Calculations on FeCu (R-3m) with DFT (PBE) yield a net magnetization of 1.18 μB/atom. When FeCu (alloy, Fm-3m) is measured, the saturation moment per atom is 1.162 μB (0 K, saturation magnetization).
With WC, we obtain for Mn2PtNi5 (Pmmm) a net magnetization of 1.10 μB/atom.
With r2SCAN+rVV10, we obtain for TiNbCo4 (Pmma) a net magnetization of 0.86 μB/atom.
Calculations on Co3Ni4Sn4 (P3m1) with revTPSS yield a net magnetization of 0.03 μB/atom.
Calculations on FeCoSi (Pnma) with DFT (PBE) yield a net magnetization of 0.79 μB/atom.
Calculations on H4CoO2Cl2 (Immm) with DFT (r2SCAN) yield a net magnetization of 0.33 μB/atom. In experiments on H4CoO2Cl2 (C2/m), the saturation moment per atom is 0.3333 μB (in a saturating field, 4 K, magnetization).
Calculations on MnFe3Pt2Ni2 (Pmmm) with DFT (PBE) yield a net magnetization of 1.72 μB/atom.
Calculations on NbMoV2O8 (Pmmm) ((001) biaxial strain, ε∥ = +1.6%, ε⊥ = 0) with DFT (PBE) yield a net magnetization of 0.34 μB/atom.
Calculations on Ba2ZrMoO6 (Fm-3m) ([111] axis strained uniaxially by -3.6%) with DFT (r2SCAN) yield a net magnetization of 0.20 μB/atom.
With DFT (r2SCAN), we obtain for Bi2RuFeO6 (C2/m) (at 3 GPa) a net magnetization of 0.60 μB/atom.
Calculations on BaCaMn2Bi4 (P4mm) with DFT (r2SCAN) (remark: not the ground state) yield a net magnetization of 1.09 μB/atom.
With DFT (PBE), we obtain for CoCuAl (Imma) (at 12 gigapascals) a net magnetization of 0.27 μB/atom.